With HSE06 hybrid DFT, we obtain for NaLa2TaO6 [P21/c] (-1% biaxial strain in the (001) plane) a calculated min. direct gap of 5.897 eV, a strain energy per atom of 1.975 meV atom⁻¹ and a mean in-plane stress σ_∥ (positive = tensile) of -2.121 GPa.
Calculations on SeOI2 [P21/c] (at 1 GPa) with DFT-LDA yield a calculated min. direct gap of 1.058 eV.
With HSE06 hybrid DFT, we obtain for CsKCa2Sb2 [P4mm] a calculated min. direct gap of 2.144 eV and a median of the optical transition energies of 4.129 eV.
Calculations on Mg2Zn3Se3Te2 [R3m] (at 1 GPa) with HSE06 hybrid DFT yield a calculated min. direct gap of 1.471 eV.
With DFT-LDA, we obtain for NaCuIn2Se2Te2 [C2] a calculated min. direct gap of 0.350 eV.
Calculations on Ba4Bi2S [I4/mmm] (at 4.5 GPa) with DFT-LDA yield a calculated min. direct gap of 0.325 eV.
With r2SCAN meta-GGA, we obtain for SrAl2O4 [P21] (-1.5% biaxial strain in the (010) plane, other dimensions held) a calculated min. direct gap of 5.153 eV. Experimentally, unstrained SrAl2O4 (P21) has an optical gap of 6.5 eV (onset of fundamental absorption in VUV spectra).
Calculations on Sr3SnS4 [Pm-3m] with HSE06 hybrid DFT yield a calculated min. direct gap of 0.833 eV.
With HISS, we obtain for In6GaP7 [R3] a calculated min. direct gap of 2.045 eV and a harmonic mean of the directional hole effective masses of 0.210 m_e.
Calculations on NaGaTe2 [P-4m2] with B1WC yield a calculated min. direct gap of 1.268 eV and a median of the optical transition energies of 5.261 eV.
Calculations on CdAl2O4 [P-42m] with PBEsol+SOC yield a calculated min. direct gap of 2.428 eV.
With ωB97X, we obtain for AlInS3 [R3m] (on the lattice of AlInSe3) a calculated min. direct gap of 6.910 eV.
Calculations on In3Al2BP6 [P3m1] (at 6 GPa) with r2SCAN0 yield a calculated min. direct gap of 1.465 eV.
With RS-DDH, we obtain for CH4N2Se [P4/nmm] a calculated min. direct gap of 5.932 eV.
With HISS+SOC, we obtain for UCd2O5 [C2/c] a calculated min. direct gap of 4.563 eV and a harmonic mean of the directional hole effective masses of 2.597 m_e.
Calculations on BeFeSi [I4mm] with r2SCAN0 yield a calculated min. direct gap of 3.047 eV.
With r2SCAN+rVV10, we obtain for Hg2MgSTe2 [I-4m2] a calculated min. direct gap of 0.530 eV.
With HSE06 hybrid DFT, we obtain for La2TaNbO8 [C2] (-1.6% biaxial strain in the (100) plane) a calculated min. direct gap of 5.535 eV.
With B3LYP, we obtain for ScSiGeTaO8 [I-4m2] (+2.4% biaxial strain in the (001) plane, other dimensions held) a calculated min. direct gap of 5.766 eV.
With GLLB-SC, we obtain for β-Al2TiO5 (-1% uniaxial strain along [001]) a calculated min. direct gap of 5.271 eV.
With HSE06+D3(BJ), we obtain for C26H16Te2 [P2/c] a calculated min. direct gap of 2.978 eV and a harmonic mean of the directional hole effective masses of 2.115 m_e.
Calculations on double perovskite LiLa2NbO6 (+2.4% biaxial strain in the (001) plane, other dimensions held) with HSE06 hybrid DFT yield a calculated min. direct gap of 5.238 eV, a strain energy per atom of 9.386 meV atom⁻¹ and a mean in-plane stress σ_∥ (positive = tensile) of 4.996 GPa.
Calculations on Ba2YNbO6 [Fm-3m] (+1% uniaxial strain along [111], other dimensions held) with GGA-PBEsol yield a calculated min. direct gap of 2.995 eV. In experiments on unstrained Ba2YNbO6 (Fm-3m), the band gap is 3.8 eV (powder, diffuse reflectance).
Calculations on Hf4SnS9Se [P3m1] (at 8 GPa) with rev-vdW-DF2 (remark: doubtful: the gap is so narrow that the bands may be crossed or inverted) yield a calculated min. direct gap of 1.198 eV.
Calculations on SrPdP6 [C2/m] with AM05 (remark: doubtful: the gap is so narrow that the bands may be crossed or inverted) yield a calculated min. direct gap of 0.323 eV.
With B3LYP, we obtain for Ga4Al3As7 [R3] (at 4 GPa) (remark: doubtful: the result may owe much to the strain of another method's geometry) a calculated min. direct gap of 2.689 eV.
Calculations on C3H9ClSi [P21/m] (+5.4% shear strain between [001] and [010]) with HSE06+D3 yield a calculated min. direct gap of 7.231 eV, a strain energy per atom of 0.322 meV atom⁻¹ and a shearing stress of 0.192 GPa.
Calculations on C5H10N2Te2 [C2/c] (at 4 GPa) with r2SCAN+D3(BJ) yield a calculated min. direct gap of 1.469 eV.
With HSE06+D3(BJ), we obtain for γ-SeO2 (+3.6% shear strain between [001] and [100]) a calculated min. direct gap of 5.263 eV.
Calculations on K2ZrF6 [P-62m] (on the lattice of K2UF6) with HSE06 hybrid DFT yield a calculated min. direct gap of 8.731 eV.
Calculations on C12H12N2Te2 [P-1] with mBEEF yield a calculated min. direct gap of 1.853 eV.
Calculations on Rb2TeCl6 [Fm-3m] (on the lattice of Rb2TeBr6) with r2SCAN0 yield a calculated min. direct gap of 4.654 eV.